Calculated properties

NaCaLuF6 (P3)
functional: SevenNet-0 (machine-learned potential)
mean atomic volume: 12 Å3/atom

Na2BiH (I4mm)
functional: PET-OMAD-S (machine-learned potential)
mean atomic volume: 27 Å3/atom

BaAg2 (P6/mmm)
functional: MACE-MPA-0 (machine-learned potential)
mean atomic volume: 31 Å3/atom
expt.: BaAg2 (Imma): volume = 27.99 Å³/atom (293 K, diffraction)

AlInGa2S4Se2 (P1)
functional: DFT (PBEsol)
remark: doubtful: it relaxed to a cell whose proportions differ from the given one's by over 8%
mean atomic volume: 23 Å3/atom